First-principles data

DFT-r2SCAN run on Mg2Hg (space group #166) finished: volume = 22 Å³/atom; vs measured: Mg2Hg (Pnma): volume = 21.05 Å³/atom (diffraction)
r2SCAN+rVV10 run on Mg3CdPo4 (space group P-43m) finished: volume = 37 Å³/atom
DFT-r2SCAN run on LiGaS2 (space group #33) finished: volume = 20 Å³/atom; vs measured: volume = 20.01 Å³/atom (diffraction)
DFT-r2SCAN run on Bi3S4Cl (space group #12) finished: volume = 31 Å³/atom
DFT-r2SCAN run on HfBi (space group #129) finished: volume = 27 Å³/atom
DFT-r2SCAN run on MnNiAl4 (space group #141) finished: volume = 13 Å³/atom
DFT-r2SCAN run on HfZrON2 (space group #73) finished: volume = 13 Å³/atom
DFT-PBEsol run on ZnSc4Ge3O4 (space group #115) finished: volume = 15 Å³/atom
DFT-r2SCAN run on Mg2OsTcO6 (space group #146) finished: volume = 11 Å³/atom
DFT-r2SCAN run on BeHg6 (space group #148) finished: volume = 24 Å³/atom
DFT-r2SCAN run on Ge9O3N10 (space group #173) finished: volume = 13 Å³/atom
DFT-r2SCAN run on ScS (space group #194), ISPIN = 1 finished: volume = 18 Å³/atom; vs measured: ScS (Fm-3m): volume = 17.23 Å³/atom (diffraction)